Computed values

W-Cu compound W₂Cu (space group Fmmm); DFT-PBEsol (remark: without LO-TO splitting); highest-frequency Γ mode without LO–TO splitting: 226 cm-1
SnP3 (space group Pmm2); DFT (LDA) (remark: without LO-TO splitting); highest-frequency Γ mode without LO–TO splitting: 337 cm-1
W-Mo compound W₂Mo (space group Cmcm); EAM (force field) (remark: without LO-TO splitting); highest-frequency Γ mode without LO–TO splitting: 261 cm-1
Mg-Zr-Pd-Zn compound Mg₅ZrPd₃Zn₃ (space group Imm2); DFT-PBEsol (remark: without LO-TO splitting); highest-frequency Γ mode without LO–TO splitting: 282 cm-1
zirconium vanadium boride Zr₂VB₄ (space group Immm), +2.4% biaxial strain in the (001) plane; DFT-PBEsol (remark: without LO-TO splitting); highest-frequency Γ mode without LO–TO splitting: 884 cm-1
ordered Ge₀.₂₅Si₀.₇₅ (space group I4̄2d), -1.5% uniaxial strain along [100]; DFT-PBEsol (remark: without LO-TO splitting); highest-frequency Γ mode without LO–TO splitting: 497 cm-1 [lab value: Ge0.25Si0.75 (diamond-type random alloy, Fd-3m): highest zone-centre phonon 502 cm⁻¹ (film, 300 K, Raman scattering)]
lead titanium oxide PbTi₂O₅ (space group Pmmn), at 1.5 GPa; DFT-PBEsol (remark: without LO-TO splitting); highest-frequency Γ mode without LO–TO splitting: 850 cm-1
In2Al3PAs4 (space group I-4m2); r2SCAN+D3(BJ) (remark: without LO-TO splitting); highest-frequency Γ mode without LO–TO splitting: 417 cm-1
strontium vanadium palladium oxide SrV₂PdO₈ (space group P3̄); LDA+U (remark: without LO-TO splitting); highest-frequency Γ mode without LO–TO splitting: 954 cm-1
Y-Au-Sn compound YAuSn (space group P6₃mc); DFT-PBEsol (remark: without LO-TO splitting); highest-frequency Γ mode without LO–TO splitting: 184 cm-1
silicon carbide (space group Cmmm); r2SCAN+D3(BJ) (remark: without LO-TO splitting); highest-frequency Γ mode without LO–TO splitting: 1444 cm-1 [lab value: SiC (3-layer polytype, F-43m): highest zone-centre phonon 795 cm⁻¹ (Raman)]
PbMgSeTe (space group R3m); DFT (LDA) (remark: without LO-TO splitting); highest-frequency Γ mode without LO–TO splitting: 205 cm-1
Mg-Nb-Co compound MgNbCo₂ (space group P4/mmm); HSEsol (remark: without LO-TO splitting); highest-frequency Γ mode without LO–TO splitting: 280 cm-1
magnesium zirconium nitride MgZrN₂ (space group R3̄m); DFT-PBEsol (remark: without LO-TO splitting); highest-frequency Γ mode without LO–TO splitting: 627 cm-1
BaSr₅SSe₃Te₂ (space group Cm), -0.8% uniaxial strain along [100]; hybrid DFT (HSE06) (remark: without LO-TO splitting); highest-frequency Γ mode without LO–TO splitting: 190 cm-1
ordered Cd₀.₂Hg₀.₆Zn₀.₂Se (space group Imm2); DFT (r2SCAN) (remark: without LO-TO splitting); highest-frequency Γ mode without LO–TO splitting: 201 cm-1
Nb2V3Ni (space group R-3m); DFT-PBEsol (remark: without LO-TO splitting); highest-frequency Γ mode without LO–TO splitting: 360 cm-1
AgCu7 (space group Fm-3m); PET-OMat-S (machine-learned potential) (remark: without LO-TO splitting); highest-frequency Γ mode without LO–TO splitting: 254 cm-1
Y₃As₂Bi (space group P3̄m1); DFT-PBEsol (remark: without LO-TO splitting); highest-frequency Γ mode without LO–TO splitting: 199 cm-1
Pt-In compound Pt₅In (space group P6̄2m), -1.6% biaxial strain in the (0001) plane; DFT-PBEsol (remark: without LO-TO splitting); highest-frequency Γ mode without LO–TO splitting: 188 cm-1
V-Co-Ag compound V₄CoAg (space group P4/mmm), on the lattice of Ti4CoAg; DFT (r2SCAN) (remark: without LO-TO splitting); highest-frequency Γ mode without LO–TO splitting: 259 cm-1
yttrium gallium aluminum nitride YGa₂AlN₄ (space group Pmm2); r2SCAN+D3(BJ) (remark: without LO-TO splitting); highest-frequency Γ mode without LO–TO splitting: 761 cm-1
InGa2P2As (space group Imm2); PET-OMAD-S (machine-learned potential) (remark: without LO-TO splitting); highest-frequency Γ mode without LO–TO splitting: 357 cm-1
CuAu-ordered copper aluminum disulfide, at 6 GPa; DFT (r2SCAN) (remark: without LO-TO splitting); highest-frequency Γ mode without LO–TO splitting: 486 cm-1 [lab value: CuAlS2 (I-42d) at ambient pressure: highest zone-centre phonon 446 cm⁻¹ (single crystal, 300 K, Raman scattering)]
SnSc2Te4 (space group R-3m); r2SCAN+rVV10 (remark: without LO-TO splitting); highest-frequency Γ mode without LO–TO splitting: 242 cm-1
Pt3Rh (space group Pm-3m); DFT (LDA) (remark: without LO-TO splitting); highest-frequency Γ mode without LO–TO splitting: 218 cm-1
strontium cadmium oxide SrCdO₂ (space group R3̄m); DFT-PBEsol (remark: without LO-TO splitting); highest-frequency Γ mode without LO–TO splitting: 430 cm-1
chalcopyrite zinc silicon nitride, +2% biaxial strain in the (110) plane, other dimensions held; DFT-PBEsol (remark: without LO-TO splitting); highest-frequency Γ mode without LO–TO splitting: 835 cm-1
Ca-Ti-Ir compound CaTi₂Ir₂ (space group I4/mmm), at 7.5 GPa; DFT-PBEsol (remark: without LO-TO splitting); highest-frequency Γ mode without LO–TO splitting: 328 cm-1
Mg-Zr-Cu-Ag compound MgZrCuAg (space group F4̄3m); DFT-PBEsol (remark: without LO-TO splitting); highest-frequency Γ mode without LO–TO splitting: 256 cm-1
Ca2SrTi2O7 (space group I4/mmm); DFT (r2SCAN) (remark: without LO-TO splitting); highest-frequency Γ mode without LO–TO splitting: 710 cm-1
Au-Ga compound AuGa (space group P6₃/mmc), on the lattice of AuSn; DFT (r2SCAN) (remark: without LO-TO splitting); highest-frequency Γ mode without LO–TO splitting: 135 cm-1